## Nb3VN4 (P-6m2)
LDA results
electronic density of states near the Fermi level (within about 0.2 eV): 0.153 states/eV per atom

## IrLaSi3 (I4mm), under biaxial strain of +2% in the (001) plane, other dimensions fixed
GGA-PBEsol results
ρλ along the c-axis: 18.09 10⁻¹⁶ Ω m²
elastic strain energy: 12.73 meV atom⁻¹
average in-plane stress (tensile positive): 5.507 GPa

## antifluorite K2Se, at p = 4 GPa
GGA-PBEsol results
frequency of the lowest Γ-point optical mode (negative values denote imaginary frequencies): 148.4 1/cm
lattice thermal conductivity (κxx + κyy + κzz)/3 at 300 K: 5.407 W m⁻¹ K⁻¹
directionally averaged lattice thermal conductivity at 300 K without isotope scattering: 5.485 W m⁻¹ K⁻¹

## AlB2-type ScB2 (P6/mmm)
PET-OMAD-S (machine-learned potential) results
elastic stiffness constant C44: 169.7 GPa
Poisson's ratio (Voigt–Reuss–Hill average): 0.120
isotropic aggregate VP: 10.58 km/s
aggregate shear-wave velocity VS: 6.951 km/s
θD from elastic constants: 1058 K
lab value: Debye temperature 790 K (AlB2 type, calorimetric, corrected value from low-temperature heat capacity)

## Al4Co (I4/m)
GGA-PBEsol results
ρλ along the c-axis: 8.543 10⁻¹⁶ Ω m²

## HAlO2 (Pmn21), +3% biaxial strain in the (001) plane, other dimensions held
HSE06 results
computed band gap: 7.2 eV

## AuCs (Pm-3m), uniaxially strained by -1.2% along [001]
PBEsol+D3 results
remark: doubtful
CBM effective mass: 0.22 mₑ

## fluorite-type Sn2Pt
GGA-PBEsol results
B0: 106 GPa

## ordered W0.5Mo0.5N (P-6m2), using the TiMoN2 cell parameters
GGA-PBEsol results
electronic density of states near the Fermi level (within about 0.2 eV): 0.473 states/eV per atom
⟨vF⟩: 6.672 10⁵ m/s
ħω_p (directional average): 7.994 eV
unscreened plasma energy in the basal plane: 7.468 eV
c-axis Drude plasma frequency: 8.955 eV
direction-averaged ρλ: 5.494 10⁻¹⁶ Ω m²

## AuHf2 (I4/mmm)
PET-OMAD-S (machine-learned potential) results
volume: 20 A^3/atom
lab value: volume 20.19 Å³/atom (diffraction)

## B1 SrS
r²SCAN results
Poisson's ratio (Voigt–Reuss–Hill average): 0.226
isotropic aggregate VP: 5.256 km/s
aggregate shear-wave velocity VS: 3.127 km/s
θD from elastic constants: 340.9 K

## AuCaSb (P6_3/mmc)
PET-OMAD-S (machine-learned potential) results
volume: 25 A^3/atom
lab value: volume 23.85 Å³/atom (diffraction)

## Al2YScN4 (R3m)
PET-OMat-S (machine-learned potential) results
frequency of the lowest Γ-point optical mode (negative values denote imaginary frequencies): 126.2 1/cm
lattice thermal conductivity (κxx + κyy + κzz)/3 at 300 K: 5.381 W m⁻¹ K⁻¹
κL perpendicular to c at 300 K: 5.945 W m⁻¹ K⁻¹
directionally averaged lattice thermal conductivity at 300 K without isotope scattering: 5.382 W m⁻¹ K⁻¹

## β-NaN3, at p = 7.5 GPa
r²SCAN results
volume: 12 A^3/atom

## orthorhombic SiS2 (Ibam), -1.2% biaxial strain in the (100) plane
HSE06@PBE results
computed Eg^dir: 4.073 eV

## CsICl2 (R-3m)
GW (G0W0@PBE) results
computed Eg^dir: 4.789 eV